DFT results

compound; symmetry; system; method; remark; result; lab value
Ti₄VCrC₄; C2/m; (001) biaxial strain, ε = -1.2%; SevenNet-0 (machine-learned potential); -; "strain energy 3.963 meV atom⁻¹; mean biaxial stress (tension positive) -4.699 GPa"; -
cubic cadmium sulfide; F4̄3m; under uniaxial strain of -2% in the [001] direction; PBEsol; -; wavenumber of the lowest-lying optical phonon at the Brillouin zone centre (negative if imaginary) 231.7 cm^-1; -
ordered MoS₀.₅Se₁.₅; P3̄m1; +1.5% equibiaxial strain in (0001), other strain components zero; LDA; -; "hole conductivity effective mass (directional harmonic mean) 0.772 m0; strain energy 6.543 meV atom⁻¹; mean biaxial stress (tension positive) 3.586 GPa"; -
1T-SnSe2; P-3m1; +2.25% uniaxial strain along [11-20]; PET-OMat-S+D3(BJ) (machine-learned potential); -; "strain energy 2.248 meV atom⁻¹; applied uniaxial stress (σ > 0 for tension) 1.307 GPa"; -
ordered W₀.₂₅Mo₀.₇₅S₀.₇₅Se₁.₂₅; P3m1; (0001) biaxial strain, ε = +2.4%; PBE+D3(BJ); -; electron band mass 0.77 m0; -
selenium; P3₂21; -; PET-MAD-S 1.6+D3(BJ) (machine-learned potential); -; average volume per atom 29.4 Å3/atom; Se (P21/c): volume 30.13 Å³/atom (diffraction)
AgCuNiSn; F4̄3m; -; LAK; -; "N(E) within ~0.2 eV of EF 0.362 states/eV per atom; mean Fermi speed 9.165 10⁵ m/s"; -
scandium monogermanide; Fm3̄m; -; LDA; without LO-TO splitting; top zone-centre optical mode 258 cm^-1; -
ordered Ga₀.₅Al₀.₅As; P3m1; (0001) biaxial strain, ε = +1.5%; PBEsol; -; average volume per atom 23.5 Å3/atom; -
Zr₂CoNiIn; Cmmm; -; PET-OMat-S (machine-learned potential); -; formation enthalpy -0.46 eV per atom; -
19H-silicon carbide; P3m1; (101̄0) biaxial strain, ε = -0.5%; PBEsol; -; theoretical Eg 1.81 eV; unstrained SiC (6H, P63mc): band gap 2.9 eV (298 K)
ordered Sn₀.₁Ge₀.₉; R3m; under uniaxial strain of -1.2% in the [11̄00] direction; GFN1-xTB (tight binding); doubtful: the k-mesh, or the interpolation on it, may be too coarse; N(E) within ~0.2 eV of EF 0.058 states/eV per atom; -
Pt2Ge; P63/mmc; -; PBEsol; -; average volume per atom 15.3 Å3/atom; -
CsCl-type InLa; -; -; PBEsol; without LO-TO splitting; top zone-centre optical mode 104 cm^-1; -
ordered W₀.₅Mo₀.₅S₁.₅Se₀.₅; P3m1; (0001) biaxial strain, ε = +0.8%; PET-OMat-S+D3(BJ) (machine-learned potential); -; "strain energy 1.839 meV atom⁻¹; mean biaxial stress (tension positive) 2.007 GPa"; -
SnGeSi; C2/m; (001) biaxial strain, ε = +0.5%; GFN1-xTB (tight binding); -; "strain energy 0.337 meV atom⁻¹; mean biaxial stress (tension positive) 0.468 GPa"; -
Ti₃Ir₃GeSi₂; P6̄2m; -; PBE; -; average volume per atom 15.0 Å3/atom; -
NaNbO3; Amm2; -; PBEsol; -; one-third of the trace of the high-frequency dielectric tensor 5.351; -
MnSn; P2₁3; constrained to the MnGe lattice; PBEsol; -; "⟨dNN⟩ 2.440 Å; average distance from the Sn site to its 13 nearest neighbors 2.689 Å"; -
CuI; -; sheet; LDA; -; electron band mass 0.33 m0; -
ordered BaZr₀.₅Ti₀.₅O₃; P4/mmm; (100) biaxial strain, ε = +0.5%; PBEsol; -; average volume per atom 13.8 Å3/atom; -
Sn₂ZnTe₃; P3̄m1; -; PET-MAD-S 1.6 (machine-learned potential); -; formation enthalpy -0.26 eV per atom; -
In₂BAlN₄; I4̄; (001) biaxial strain, ε = -2%; PET-MAD-S 1.6 (machine-learned potential); -; average volume per atom 10.9 Å3/atom; -
Sn2GeSiO8; Pm; +1.5% biaxial strain in the (001) plane; rigid-ion Morse (force field); -; average volume per atom 10.5 Å3/atom; -